1. C40 niobium disilicide(0001), 4.4 Å thick layer: GGA-PBEsol work function 4.41 eV; vs lab value: NbSi2 (P6222): work function 4.19 eV (298 K)
2. Be1 Cd1 Hg1 Se3(11-20) (space group P3m1, #156), 6.1 Å thick layer: HSE calculated direct gap E_g,dir 2.323 eV
3. Hf1 O6 Sr2 Ti1 (space group Fm-3m, #225): SevenNet-l3i5 (machine-learned potential) (remark: doubtful: the cell and its end members may not have kept one structure) enthalpy of mixing ΔH_mix from the Pm-3m end members SrTiO3 and SrHfO3 5.924 meV/atom
4. Ge3Si3N8 (space group P-6), neutral Ge-on-Si antisite, 28-atom cell: PBE+D3(BJ) calculated largest gap near E_F 2.849 eV, calculated gap between the highest occupied and lowest unoccupied levels 2.849 eV
5. MgZnF4 (space group P-421m), (100) surface, 7.1 Å film: GGA-PBE surface energy 0.53 J/m2
6. Ge2 S1 Se1 (space group Pmc21, #26), freestanding sheet, N = 3 layers: PBE0@PBE calculated band-gap energy 2.09 eV; vs lab value: bulk Ge2 S1 Se1 (alloy, Pnma): band gap 1.38 eV (polarised absorption and photoreflectance)
7. thortveitite-type manganese pyrovanadate(010), 12.8 Å thick layer: DFT-LDA E_vac − E_VBM 5.15 eV; vs lab value: Mn2V2O7 (phase not stated): ionisation energy 5.5 eV (film, UPS)
8. Ga1 In2 N4 Y1(010) (space group Cm, #8), 3.6 Å thick layer: r2SCAN+D3(BJ) electron affinity χ 2.52 eV
9. Ca2 H9 Mg1 Ni3 (space group P-3m1, #164): SCAN average volume per atom 8.1 Å³/atom
10. As1 P3 Ta4 (space group C2, #5): PET-OMat-S (machine-learned potential) bulk modulus 203 GPa
11. Al2 As3 Ga2 Sb1 (space group Pmm2, #25): GGA-PBEsol longitudinal acoustic velocity (polycrystalline average) 5.001 km/s, polycrystalline transverse sound velocity 2.854 km/s, Debye temperature from elastic wave velocities 326.2 K
12. Al4 Mg1 O8 Zn1 (space group F-43m, #216): rigid-ion Morse (force field) bulk modulus 219 GPa
13. HfWO4 (space group P-1), (100) surface, 15.0 Å film: GGA-PBE work function 3.54 eV
14. wurtzite zinc telluride(10-10) (space group P63mc, #186), 11.1 Å thick layer: HSE06@PBE E_vac − E_VBM 5.61 eV; vs lab value: ZnTe (cubic): ionisation energy 5.76 eV (298 K, photoelectric threshold)
15. Ag1 C2 Zn1 Zr1 (space group I-4m2, #119): r2SCAN+D3(BJ)-ATM average volume per atom 18.8 Å³/atom
16. lanthanum yttrium oxide (space group P-3m1, #164): MACE-MPA-0 (machine-learned potential) average volume per atom 15.2 Å³/atom
17. Ge3 Si2 Sn1(11-20) (space group P3m1, #156), H-capped slab of thickness 8.0 Å: WC electron affinity χ 3.22 eV
18. ilmenite-type sodium niobate(10-11), 13.4 Å thick layer: GGA-PBE E_vac − E_VBM 6.50 eV
19. Mo1 Se4 W1 (space group Pmma, #51), freestanding sheet, 1 ML: optB86b-vdW E_vac − E_VBM 5.37 eV
20. C49 hafnium disilicide(100), 7.3 Å thick layer: r²SCAN work function 4.68 eV; vs lab value: HfSi2 (Cmcm): work function 4.51 eV (298 K)
21. Br1 Cl1 Li6 O2 (space group P4/mmm, #123), neutral V_O defect, 30-atom host supercell: AM05 calculated largest gap near E_F 2.698 eV, calculated gap between the highest occupied and lowest unoccupied levels 1.607 eV
22. Co1 Ni1(10-10) (space group R-3m, #166), 4.2 Å thick layer: optB88-vdW magnetization M 1.25 Bohr magnetons per atom
23. hexagonal graphite (carbon), neutral V_C defect (site 2 of 2), 36-atom host supercell: rev-vdW-DF2 average outward movement of the atoms coordinating the defect site 0.043 Å, max. displacement of host atoms 0.043 Å
24. S4 Se2 Sn3 Te2 Ti1 (space group C2/m, #12): TPSS (remark: doubtful: it includes the strain energy of another functional's geometry) formation energy -0.52 eV per atom